Simulation summary

Task: estimate the PET-OMat-S (machine-learned potential) result for a neutral Ba vacancy (7-fold site) in Ba2AgCu in P-1 (32-atom cell, from the pure elements).
Answer: formation energy 1.32 eV

Task: estimate the DFT (LDA) result for a (11-20) slab of rhombohedral InGaAl3P5 in No. 160 (3.9 Å thick film) (remark: doubtful: it includes the strain energy of another functional's geometry).
Answer: surface energy 0.84 J/m2

Task: estimate the HISS result for a (10-11) slab of rhombohedral Au4Zn in No. 166 (10.0 Å thick film).
Answer: calculated band gap 0.00 eV

Task: estimate the DFT-r2SCAN result for a Li substitutional on Pt in L12 TiPt3 in No. 221 (1 out of 24).
Answer: lattice constant a 3.913 Å, mean distance from the doped site to its 12 nearest neighbours 2.742 Å and change in volume per atom -0.599 %

Q: What does DFT-HSE06 give for orthorhombic UO3 (uranium(VI) oxide) in No. 19?
A: The volume is 13.8 Å³/atom.
In experiments on UO3 (Pm-3m), the volume is 17.82 Å³/atom (diffraction).

Q: What does r2SCAN+rVV10 give for a (11-20) slab of hexagonal MgCuP in No. 186 (3.9 Å thick film)?
A: The surface energy is 1.27 J/m2.

Q: What does r2SCAN+rVV10 give for a neutral Zn vacancy defect in cubic MgZn3Se4 in No. 215 (pure-element reservoirs, 32-atom supercell)?
A: The formation energy is 3.96 eV.

Q: What does DFT-PBEsol give for Pd9NiSn2 in P4/mmm (remark: not the ground state; doubtful)?
A: The bulk modulus is 188 GPa.

Task: estimate the DFT-r2SCAN result for a (10-10) slab of trigonal Ti3Co2Cu in No. 164 (10.9 Å thick film) (remark: doubtful).
Answer: work function 3.59 eV

Task: estimate the DFT-r2SCAN result for monoclinic Sn6Se4S in No. 5.
Answer: mean distance from S to its 6 nearest neighbours 2.959 Å and mean distance from Se to its 6 nearest neighbours 3.002 Å

Task: estimate the DFT-r2SCAN result for a neutral O vacancy (next to 2 Zr) in Ba3Zr2TaO9 in P-3m1 (30-atom cell).
Answer: density of states within about 0.4 eV of the Fermi level 0.240 states/eV per atom

Task: estimate the SOGGA11 result for an Ag substitutional on Pd (site 1 of 3) in tetragonal Ca2Pd4ZnGe3 in No. 115 (1 out of 16).
Answer: density of states within about 0.4 eV of the Fermi level 0.496 states/eV per atom

Q: What does DFT-r2SCAN give for the (001) surface of CrCoP in Pnma (6.6 Å film) (remark: doubtful)?
A: The work function is 4.13 eV.

Task: estimate the PBEsol+SOC result for a vanadium substitutional on Sn in orthorhombic SnSiO4 in No. 65 (1 out of 4).
Answer: calculated gap between filled and empty levels 0.345 eV

Task: estimate the r2SCAN+D3(BJ) result for monoclinic Mo3Te2Se4 in No. 8.
Answer: density 7.154 g/cm³, mean distance to the nearest neighbour 2.569 Å, lattice constant a 13.56 Å, lattice constant b 3.383 Å, lattice constant c 10.31 Å and β of the conventional cell 122.6 °

Task: estimate the DFT-HSE06 result for the (100) surface of PbO in P212121 (7.9 Å film).
Answer: ionization potential 5.10 eV